First-principles data

Measurements on IO2 (P21/c) find a volume of 16.22 Å³/atom (298 K, diffraction). According to r²SCAN+rVV10, monoclinic iodine dioxide [C2] has a volume of 19 A^3/atom.

At the DFT-r2SCAN level, tetragonal Zr₂Tl₃Ge₂Te₂ [I4/mmm] shows a volume of 25 A^3/atom.

When K3Cu3P2 (R-3m) is measured, the volume is 23.53 Å³/atom (diffraction). At the DFT-PBE level, rhombohedral K₃Cu₃P₂ [R3̄m] shows a volume of 24 A^3/atom.

Experiment gives BaNiS2 (P4/nmm) a volume of 21.82 Å³/atom (diffraction). At the DFT-PBEsol level, tetragonal BaNiS₂ [P4/nmm] shows a volume of 21 A^3/atom.

Experiment gives NaBiF6 (R-3) a volume of 16.36 Å³/atom (diffraction). According to r²SCAN+rVV10, rhombohedral sodium hexafluorobismuthate [R3̄] has a volume of 15 A^3/atom.

According to DFT-r2SCAN, tetragonal Ti₂Cu₂In [I4/mmm] has a volume of 16 A^3/atom.

According to DFT-r2SCAN, orthorhombic Ca₂Ag [Pnma] has a volume of 30 A^3/atom.

According to r²SCAN+U, Ac2NiPdO6 [C2/m] has a volume of 13 A^3/atom.

According to r²SCAN+U+rVV10, Mo2IBrCl4 [Amm2] has a volume of 29 A^3/atom.

According to DFT-PBE, rhombohedral ordered VOBr₀.₅Cl₀.₅ [R3] has a volume of 19 A^3/atom.

According to r²SCAN+rVV10, trigonal CsK₂P [P3̄m1] has a volume of 37 A^3/atom.

Measurements on MoB2 (P6/mmm) find a volume of 8.36 Å³/atom (diffraction). At the DFT-r2SCAN level, rhombohedral molybdenum diboride shows a volume of 9 A^3/atom.

At the rev-vdW-DF2 level, rhombohedral LiErS₂ [R3̄m] shows a volume of 20 A^3/atom.

At the DFT-HSE06 level, monoclinic K₃Lu(O₂)₃ [Cm] shows a volume of 18 A^3/atom.

At the r²SCANh level, NaLa3CdO6 [R-3c] shows a volume of 15 A^3/atom.

At the DFT-PBE level, cubic Cr₃As [Pm3̄n] shows a volume of 12 A^3/atom.

According to DFT-r2SCAN, cubic K₂CrVF₆ [Fm3̄m] has a volume of 14 A^3/atom.

At the DFT-r2SCAN level, Ra3Dy4O9 [R-3c] (no spin) shows a volume of 17 A^3/atom.

According to DFT-r2SCAN, cubic Eu₆Pb₂NF [Fm3̄m] has a volume of 26 A^3/atom.

According to DFT-r2SCAN, MgNi [Pm-3m] (no spin) has a volume of 14 A^3/atom.

According to DFT-r2SCAN, tetragonal MgZr₂Ru₄In [P4/mmm] has a volume of 16 A^3/atom.

According to DFT-r2SCAN, ThCo2Ni3 [P6/mmm] has a volume of 14 A^3/atom.

At the DFT-PBE level, TiCuAs2 [P4/nmm] shows a volume of 16 A^3/atom.

At the DFT-r2SCAN level, monoclinic LiLuO₂ [C2/m] shows a volume of 12 A^3/atom.